Within BLYP, VRh (Pm-3m) is found to have a cell volume per atom of 14.8 Å^3/atom. Measurements on VRh (P4/mmm) find a volume of 13.58 Å³/atom (diffraction). Within MACE-MPA-0 (machine-learned potential), PbAl₂ZrO₆ (P3̄m1) is found to have a cell volume per atom of 12.5 Å^3/atom. Within r²SCAN, ordered Sn₀.₅Ge₀.₅O₂ (P2₁2₁2) is found to have a cell volume per atom of 10.5 Å^3/atom. CuBr3 (C2/m) was studied in HSE06+D3(BJ), where its cell volume per atom equals 24.7 Å^3/atom. Na₃TeF (Pm3̄m) (4 GPa) was studied in r²SCAN, where its cell volume per atom equals 18.4 Å^3/atom. PbSnTe₂ (R3̄m) was studied in r2SCAN+rVV10, where its cell volume per atom equals 32.9 Å^3/atom. SrGa3Al4 (P4/mmm) was studied in PET-OMat-S (machine-learned potential), where its cell volume per atom equals 20.8 Å^3/atom. Se₂I (C2/m) was studied in HSE06+D3(BJ), where its cell volume per atom equals 29.3 Å^3/atom.